DFT results

Q: What does DFT-r2SCAN give for BaGeSe$_4$Zn in Ama2?
A: The bulk modulus B$_0$ is 33 GPa.

Task: estimate the r²SCAN's bands fitted to HSE06's (with spin-orbit coupling) result for the magnesium mercury telluride Mg$_3$HgTe$_4$ in I-42m (temperature: 900, bands: hse06, carriers: holes, doping: 19).
Answer: electronic band gap used (HSE06 hybrid functional, spin-orbit effects included) 2.03 eV

Task: estimate the DFT-r2SCAN result for joegoldsteinite (manganese thiochromite).
Answer: enthalpy of formation -1.1 eV/atom

Task: estimate the DFT-r2SCAN result for Hf2Ta2C3 in C2/m.
Answer: net spin moment 0.0 μB/atom

Task: estimate the r²SCAN+U result for FeMgMo$_3$O$_{14}$V in P1.
Answer: min ω$_{opt}$(Γ) 61 cm⁻¹

Task: estimate the r²SCAN+DMFT at 600 K with J = 0.3 eV and a fixed double counting, paramagnetic, with an assumed rate for phonons result for the iron gallium carbide Fe$_3$GaC in R-3m (j: 0.3, double counting: fixed, bands: r2scan, kelvin: 600) (remark: with mostly assumed scattering).
Answer: paramagnetic-state electrical resistivity at 600 K from dynamical mean-field theory 78 μΩ-cm

Task: estimate the DFT-r2SCAN result for the hafnium cobalt germanide HfCoGe$_2$ in P4/nmm.
Answer: shear modulus of elasticity 76 GPa and Young's modulus E 191 GPa

Task: estimate the DFT-HSE06 result for CFO$_3$RbSr in P-6m2.
Answer: calculated band gap 6.0 eV

Task: estimate the HSE06+D3 result for potassium trifluoromethanolate in P2$_1$/c.
Answer: calculated minimum direct energy gap 8.55 eV, ρ 2.49 g cm⁻³ and formation energy with respect to competing phases 22 meV per atom

Task: estimate the a fit to the RPA's screening (on r²SCAN's bands) result for the silver magnesium aluminum telluride AgMg$_2$AlTe$_4$ in I-4.
Answer: inverse screening length 1.12 Å⁻¹

Q: What does DFT-r2SCAN give for full-Heusler Co$_2$GeMn?
A: The V/N is 11 Å^3/atom.

Task: estimate the strained cells' stresses (r²SCAN+rVV10) result for ScSI in Pmmn.
Answer: longitudinal (P-wave) modulus fed into AMSET 51 GPa

Q: What does Boltzmann equation in r²SCAN, with Ga's mass set to 300 give for the lanthanum gallium telluride La$_3$GaTe$_2$ in Fddd (temperature: 300, mass of: Ga, mass: 300.0) (remark: without scattering by electrons; metallic, and in good metals electrons carry most of the heat; the lattice part leaves out scattering by electrons, so may be too high)?
A: The κ$_l$,b (300 K, BTE, r2SCAN, mass substitution on one element) is 4.38 W/mK and the c-axis lattice thermal conductivity at 300 K from the Boltzmann transport equation in r2SCAN with the atomic mass of one element altered is 3.11 W/mK.

Q: What does DFT-HSE06 give for ZnIn2GeAs4 in I-42m?
A: The calculated minimum direct energy gap is 0.66 eV and the calculated E$_g$ (with SOC) is 0.53 eV.

Q: What does DFT-r2SCAN give for MgHg4Te5 in I-4m2?
A: The mean free path above which phonons carry half of the heat at 300 K (Boltzmann transport, r²SCAN) is 50.2 nm and the four-phonon contribution to the total scattering rate of heat-carrying phonons at 300 K (BTE, r2SCAN) is 44.1 %.

Task: estimate the r²SCAN, from the Fermi surface result for intermetallic HfZrPt$_6$ in P4/mmm.
Answer: mean free-carrier plasma frequency ω$_{pl}$ 2.20 eV

Task: estimate the Eliashberg theory (on r²SCAN's linear response, with PBEsol's spin-orbit correction) result for the nickel tin arsenide Ni$_5$SnAs$_2$ in Immm.
Answer: Sommerfeld coefficient γ (r2SCAN, SOC-corrected where applicable) 16.82 mJ/(mol K²), r2SCAN superconducting critical temperature from the anisotropic Eliashberg equations with any spin–orbit coupling (SOC) correction applied 1.0 K, λ$_e$-ph 0.44, superconducting transition temperature from isotropic Eliashberg theory 0.5 K, defect-free London length λ$_L$ calculated with r2SCAN, including the spin-orbit correction if any 58 nm and clean-limit coherence length (r2SCAN, with any SOC correction) 674 nm

Task: estimate the Boltzmann equation in the hybrid HSE06 result for double perovskite barium manganese tungstate in Fm-3m.
Answer: κ$_C$/(κ$_P$ + κ$_C$) at 300 K (phonon BTE, HSE06) 8.86 % and mean relative phonon linewidth at 300 K (HSE06) 2.5 %

Q: What does DFT-r2SCAN give for orthorhombic CoLa$_2$O$_4$ in Cmce?
A: The net spin moment is 0.0 μB/atom.

Task: estimate the r²SCAN+rVV10 result for intermetallic Ba$_2$NiGa in R3m.
Answer: ρ 4.77 g cm⁻³, formation energy with respect to competing phases 44 meV per atom, atomisation energy per atom 3.34 eV/atom and D(E$_F$) 0.86 per eV per atom

Task: estimate the DFT-r2SCAN result for Sc3MgNi4 in R-3m.
Answer: V/N 15 Å^3/atom

Q: What does r²SCAN+rVV10 give for the (110) facet of indium sulphide in I4$_1$md (remark: perhaps lowered by a distortion)?
A: The surface energy is 0.6 J/m2.

Task: estimate the a learned potential, at 300 K with vibrations, on a structure that the potential relaxed and DFT didn't result for the cadmium manganese oxide Cd$_2$Mn$_3$O$_8$ in C2/m.
Answer: volume at 300 K from a machine-learned potential including vibrational effects 11.25 Å^3/atom
Experiment gives it a volume of 11.22 Å³/atom (diffraction).

Q: What does r²SCAN+rVV10 give for orthorhombic indium(II) sulfide?
A: The a-axis lattice thermal conductivity at 300 K (r2SCAN, phonon BTE) is 3.38 W/mK, the b-axis lattice thermal conductivity at 300 K from the Boltzmann transport equation with r2SCAN is 5.65 W/mK, the lattice contribution to the c-axis thermal conductivity at 300 K from Boltzmann transport theory at the r2SCAN level is 7.94 W/mK, the mean free path above which phonons carry half of the heat at 300 K (Boltzmann transport, r²SCAN) is 81.0 nm, the κ$_L$ (avg., isotopically pure, 300 K, r2SCAN-BTE) is 5.67 W/mK and the four-phonon contribution to the total scattering rate of heat-carrying phonons at 300 K (BTE, r2SCAN) is 7.3 %.